Simulation summary

Compound	Symmetry	Method	Average volume per atom [Å³ per atom]	experiment
Fe1 Mo1 P2	P6₃/mmc	r2SCAN	13	-
Ga2 O6 Sc1 Tl1	Cm	HSE06	12	-
La1 Pd1 Sn3	I4mm	r2SCAN+rVV10	25	-
Au3 Ca1 Cu2	P6/mmm	r2SCAN	18	-
Rh1 Y3	Pnma	r2SCAN	27	-
F6 Li1 Rb1 Si1	F4̄3m	r2SCAN	13	-
N4 Sc1 Ti3	Pm3̄m	r2SCAN	10	-
H4 Sr1 Zn1	Cmc2₁	r2SCAN	11	-
olivine-type Mg2SiS4	Pnma	r2SCAN	20	-
Ga4Si3O8	P-1	r2SCAN	19	-
Mo1 Se4 Ta1	P6̄m2	r2SCAN	23	-
AgScSe2	R3m	r2SCAN	24	-
Rb2CuVS4	Fddd	r2SCAN+rVV10	26	volume 26.55 Å³/atom (293 K, diffraction)
Bi2 Li3 Sn1	P4/mmm	r2SCAN+rVV10	23	-
H3 Mo2	P3̄m1	PBE	8	-
SrMg3Pd	P4/mbm	r2SCAN	25	-
Pt2 S3 Tl1	P3̄m1	r2SCAN	22	-
Al1 I1 Te1	P6₃mc	r2SCAN+rVV10	35	-
Al2 Ca1 O4	C2	r2SCAN	13	Al2 Ca1 O4 (P21/c): volume 12.73 Å³/atom (diffraction)
Ag1 Cu1 O4 Zn1	Imma	r2SCAN	12	-
BaAu2S8O28	P-1	r2SCAN+rVV10	15	-
Cd8 O11 Rb6	C2/c	r2SCAN	20	-
Ag1 O1	P4₂/mmc	PBEsol	14	Ag1 O1 (C2/c): volume 13.33 Å³/atom (diffraction)
Cl5 In1 Sn2	P2₁/c	r2SCAN+rVV10	27	-